Simulation summary

| Formula | Symmetry | System | Method | Remark | Result | measured |
|---|---|---|---|---|---|---|
| TaRu2In | Fm-3m, #225 | - | r2SCAN | - | unit cell dimension a 6.329 angstrom; theoretical density 13.04 g cm⁻³; mean nearest-neighbour distance 2.741 angstrom | - |
| 1T-VS2 | P-3m1, #164 | +3.38% [11-20]/[0001] shear strain | rVV10 | - | magnetic moment 0.19 μ_B/atom | - |
| PdP2O6 | Pmna, #53 | - | PBEsol | - | cell volume per atom 13.7 Å³ per atom | volume = 13.41 Å³/atom (diffraction) |
| Mn2OsSi | Pmmm, #47 | +2.4% biaxial strain in (100), no Poisson relaxation | OFR2 | doubtful | magnetic moment 0.50 μ_B/atom | - |